Simulation summary

PdAg3 [P6_3/mmc, #194]
functional: LDA
computed band gap: 0.00 eV

AgInRuH6 [P312, #149]
functional: GGA-PBEsol
lowest optical phonon at the zone centre (negative if imaginary): 61.34 cm⁻¹
mean electronic relative permittivity: 9.437
long-wavelength refractive index (mean over directions): 3.072

PtSeS [P2/m, #10]
functional: rVV10
volume: 21.3 Å³ per atom

Cu2CaGeTe4 [I-42m, #121]
functional: r²SCAN
electron effective mass: 0.52 electron masses

Na2MnSnI6 [R3, #146]
functional: mTASK
magnetic moment: 0.50 μB per atom

Hf2TiN2 [R-3m, #166]
functional: HSE12
density of states within about 0.2 eV of the Fermi level: 0.230 states/eV per atom

ordered Sc0.5Ga0.5N [R-3m, #166], 5 GPa
functional: r²SCAN
computed band gap: 1.84 eV

BaMgGe [F-43m]
functional: GGA-PBEsol
bulk modulus: 34 GPa

Hf3PtS3Se5 [P3m1, #156]
functional: r2SCAN+rVV10
volume: 23.2 Å³ per atom

Y2Si2CN6 [Immm]
functional: r²SCAN
mean distance from Si to its 2 nearest neighbours: 1.628 Å

Cd4Hg3S6Se [R3m, #160]
functional: GAM
formation energy: -0.31 eV per atom

TiSnTe4 [P3m1], +1.5% biaxial strain in the (0001) plane, other dimensions held
functional: LDA
density of states within about 0.2 eV of the Fermi level: 0.587 states/eV per atom
energy relative to the unstrained cell: 3.171 meV/atom
mean in-plane stress, positive in tension: 1.446 GPa

CaAuH3 [R3m, #160]
functional: r²SCAN
hole mass (harmonic mean over directions): 0.647 m_e

ordered InP0.75As0.25 [P3m1, #156], +2.4% axial strain in the [0001] direction
functional: PBEsol+D3
energy relative to the unstrained cell: 5.246 meV/atom
uniaxial stress, positive in tension: 2.673 GPa

Hf2Au2CuZnAl2 [P-4m2]
functional: r²SCAN
remark: doubtful: the k-mesh, or the interpolation on it, may be too coarse
lattice constant a: 4.574 Å
lattice constant c: 6.378 Å

NaBaAgGeSe4 [I-4]
functional: HSE06
computed band gap: 1.97 eV

Ta4WNb [P4/mmm, #123]
functional: SCAN
density of states within about 0.2 eV of the Fermi level: 1.132 states/eV per atom

body-centered cubic molybdenum, +1.6% (111) biaxial strain
functional: OFR2
density of states within about 0.2 eV of the Fermi level: 0.611 states/eV per atom
mean Fermi velocity: 7.899 10⁵ m/s
Drude plasma energy (mean over directions): 8.474 eV
Drude plasma energy (in the basal plane): 8.473 eV
Drude plasma energy (along c): 8.475 eV
resistivity times mean free path, ρλ (mean over directions): 6.175 10⁻¹⁶ Ω m²
measured: Mo (Im-3m): product of resistivity and mean free path 7.7 10⁻¹⁶ Ω m² (film, 295 K, by Fuchs' model, Fuchs-Sondheimer fit of resistivity against thickness); unstrained Mo (Im-3m): plasma energy 7.5 eV

AgInSe2 [P3m1]
functional: GGA-PBEsol
longitudinal speed of sound in a polycrystal: 3.337 km/s
transverse speed of sound in a polycrystal: 1.318 km/s
elastic Debye temperature: 147.2 K
measured: AgInSe2 (chalcopyrite, I-42d): Debye temperature 138 K (single crystal); AgInSe2 (tetragonal chalcopyrite, I-42d): longitudinal speed of sound 3.296 km/s (ceramic, ultrasonic resonance interference), transverse speed of sound 1.515 km/s (ceramic, ultrasonic resonance interference)

TiRu2RhAl2 [Cmmm, #65]
functional: r²SCAN
lattice constant a: 4.276 Å
lattice constant b: 12.61 Å
lattice constant c: 3.036 Å
density: 8.256 g/cm³
mean distance to the nearest neighbour: 2.589 Å

Sc2SeS2 [Pm, #6]
functional: optB88-vdW
remark: doubtful: it includes the strain energy of another functional's geometry
energy of mixing from Sc2Se3 and Sc2S3 in the P21/m structure: 6.532 meV/atom

AgIn2SbS2 [I-4m2]
functional: PET-MAD-S 1.6 (machine-learned potential)
bulk modulus: 48 GPa

spinel MgGa2O4 [Fd-3m]
functional: r²SCAN
computed band gap: 4.11 eV

Zr2Cu2GaAl [P-6m2, #187]
functional: MACE-MPA-0 (machine-learned potential)
remark: without LO-TO splitting
highest zone-center phonon: 320 cm⁻¹